r²SCAN+rVV10 run on AlVSeS3 (space group P1) (remark: the magnetic order is undecided) finished: magnetic moment per atom = 0.03 Bohr magnetons per atom
r2SCAN run on aluminum molybdenum nitride AlMo2N5 (space group P-3), no spin finished: cell volume per atom = 14.0 Å³/atom
LDA run on Hf2Ti2Pd (space group I4/mmm), compare: mixture finished: volume V calculated within the local density approximation (LDA) = 17.27 Å³/atom, formation energy in the local density approximation = -0.286 eV per atom, maximum local magnetic moment (LDA) = 0.00 μB
r²SCAN+rVV10 run on CuGe2O5 (space group Pmma) finished: cell volume per atom = 12.6 Å³/atom
r²SCAN+DMFT at 600 K with a fixed double counting run on Co4Ni7PdH (space group P4/mmm), double counting: fixed, bands: r2scan, kelvin: 600 finished: relative DMFT spectral weight of the magnetic ions at the poorer gap edge (taken as 0 for no gap or a gap set by a wide band) = 0.00 %
r2SCAN run on chalcopyrite BeSiAs2 (space group I-42d), (101) surface finished: surface formation energy = 1.07 J/m^2
r²SCAN+rVV10 run on silver bismuth telluride Ag2Bi4Te7 (space group P21/m), no spin finished: calculated minimum direct band gap = 0.63 eV
r2SCAN run on BLa2N3 (space group Pmmn) finished: cell volume per atom = 15.9 Å³/atom
r2SCAN run on rhombohedral N3Na, (11-20)-oriented surface finished: surface formation energy = 0.25 J/m^2
r²SCAN+rVV10 run on Te (space group R32), no spin finished: mass density = 5.05 g/cm^3, cohesion energy = 2.36 eV per atom; vs experiment: Te (P3121): cohesive energy 46 kcal/mol (heat of sublimation); Te (rhombic): density 6.24 g/cm³ (293 K)
r2SCAN run on iron gallium boride FeGaB (space group Pmmm) (remark: the magnetic order is undecided) finished: maximum local magnetic moment = 2.73 μB, magnetic polarization J = 0.21 T, absolute DOS spin polarization at EF = 17 %, energy advantage of parallel spin alignment over the best alternative arrangement = -2 meV per magnetic atom
r²SCAN+U run on manganese oxide Mn5O8 (space group P4332) finished: cell volume per atom = 11.1 Å³/atom; vs experiment: Mn5O8 (C2/m): volume 10.42 Å³/atom (diffraction)
r2SCAN run on calcium magnesium nickel selenide Ca2Mg4NiSe7 (space group R-3m) finished: incompressibility = 64 GPa
r2SCAN run on magnesium gallium nitride Mg3GaN3 (space group P2/m), (001)-oriented surface finished: surface formation energy = 0.84 J/m^2
r²SCAN+rVV10 run on barium silver antimonide BaAgSb (space group P-6m2) (remark: without spin-orbit coupling) finished: calculated band gap = 0.09 eV
HSE06 run on silver titanium oxide AgTiO3 (space group Cmmm) finished: calculated band gap = 0.00 eV